[RPBE] cubic HgTe [F-43m, no. 216] (remark: doubtful: the k-mesh, or the interpolation on it, may be too coarse): longitudinal sound speed in the polycrystalline material = 2.469 km s⁻¹, transverse elastic wave velocity in the polycrystal = 1.218 km s⁻¹, θ_D from elastic constants = 121.0 K [observed: longitudinal speed of sound 2.76 km/s (298 K), Debye temperature 143 K (zincblende, T → 0 limit, from elastic constants, ultrasonic pulse superposition)]
[GGA-PBEsol] PdAuCuSn2(11-20) surface [P3m1, no. 156], d_slab = 4.4 Å (remark: doubtful): D(E) averaged from about 0.2 eV below to about 0.2 eV above E_F = 0.382 states/eV per atom
[r²SCAN] B20 AlPt, neutral aluminum-on-platinum antisite defect (Al_Pt), 32-atom host supercell: avg. 1NN radial relaxation around the defect (+ outward, − inward) = 0.124 Å, maximum host-atom displacement Δr_max = 0.144 Å
[GGA-PBEsol] Sn3CGe2 [F222, no. 22]: D(E) averaged from about 0.4 eV below to about 0.4 eV above E_F = 0.181 states/eV per atom
[SevenNet-l3i5 (machine-learned potential)] ordered Ga0.25Al0.75As(010) surface [Cm, no. 8], d_slab = 6.0 Å: surface energy = 0.62 J/m2
[r2SCAN+D3(BJ)-ATM] pyrochlore Y2Zr2O7, neutral yttrium vacancy (V_Y), 44-atom cell, chemical potentials of the pure elements (remark: doubtful: it includes the strain energy of another functional's geometry): defect formation energy = 15.38 eV
[GGA-PBEsol] monoclinic CaC2-II: calculated minimum vertical band gap = 2.410 eV
[SevenNet-0+D3(BJ) (machine-learned potential)] WSTe [R3m], sheet, 4 layers: energy of cleavage = 0.69 J/m2
[PET-OMat-S (machine-learned potential)] NiSbS [P213], (001) surface, 11.7 Å film: surface energy = 0.40 J/m2
[r2SCAN+rVV10] hexagonal-diamond Ge [P63/mmc], (10-10) surface, 3.5 Å film, hydrogen-capped: ionization potential = 4.98 eV
[vdW-DF-cx] GaAlIn2O6 [R3, no. 146]: energy of mixing ΔE_mix (reference states: GaAl3O6 and GaIn3O6, both in space group R3) = 14.21 meV atom⁻¹
[PBE+D3(BJ)] 1T'-MoTe2: volume per atom = 24.2 Å3/atom [observed: MoTe2 (P63/mmc): volume 24.96 Å³/atom (diffraction)]
[MACE-MPA-0 (machine-learned potential)] Sc3In2Ga3 [P-6m2, no. 187]: elastic tensor component C44 = 38.58 GPa
[LDA] Sc2TaNbO8 [Immm, no. 71]: directionally averaged hole effective mass (harmonic mean) = 1.921 m0
[GGA-PBEsol] ordered Al0.75Ga0.25P(010) surface [Cm, no. 8], d_slab = 5.8 Å: average distance from each atom to its closest neighbor = 2.330 Å, vertical distance between the film's topmost and bottommost nuclei = 4.224 Å, shortest nearest-neighbor distance = 2.298 Å
[GGA-PBE] SnSiGe2 [P1], neutral Sn vacancy (site 3 of 3), 24-atom cell: avg. 1NN radial relaxation around the defect (+ outward, − inward) = -0.278 Å, maximum host-atom displacement Δr_max = 0.577 Å
[GGA-PBE] NiSi, (001) film, thickness ≈ 8 Å: length of lattice vector a = 3.351 Å, unit cell dimension b = 5.190 Å, average distance from each atom to its closest neighbor = 2.283 Å, z_max − z_min of the atomic positions = 7.124 Å
[LDA] zinc-blende TaC(110) surface, d_slab = 17.0 Å: D(E) averaged from about 0.2 eV below to about 0.2 eV above E_F = 0.388 states/eV per atom
[GGA-PBE] Zr3CN [R3c], neutral Zr vacancy, 30-atom cell: avg. 1NN radial relaxation around the defect (+ outward, − inward) = 0.158 Å, maximum host-atom displacement Δr_max = 0.250 Å
[PBE+D3(BJ)] W2ZrMoTe8 [Pm, no. 6]: heat of formation = -0.25 eV per atom
[GGA-PBEsol] ZrTi2N3(110) surface [I4/mmm, no. 139], d_slab = 6.5 Å: work function φ = 2.63 eV
[GGA-PBE] Al3SbAs2(11-20) surface [P3m1, no. 156], d_slab = 8.3 Å: surface energy = 0.57 J/m2
[r²SCAN] RbO(100) surface [Immm, no. 71], d_slab = 12.5 Å: ionization potential = 2.05 eV
[AM05] NiPtSi [P-62m, no. 189] (remark: doubtful: it relaxed to a cell whose proportions differ from the given one's by over 8%): volume per atom = 12.7 Å3/atom